When Mg5PdAl intermetallic [P4/mmm] is calculated with revTPSS, the volume is 20.4 Å^3/atom.

We ran DFT (PBEsol) on Al6GaP3As4 [R3m] and found that its volume is 21.8 Å^3/atom.

We ran PET-MAD-S 1.6 (machine-learned potential) on Sc4As3Te [Cmmm] and found that its volume is 21.7 Å^3/atom.

We ran DFT (PBEsol) on VRh [P2/m] (-1% biaxial strain in the (001) plane) and found that its volume is 13.0 Å^3/atom. In experiments on unstrained VRh (P4/mmm), the volume is 13.58 Å³/atom (diffraction).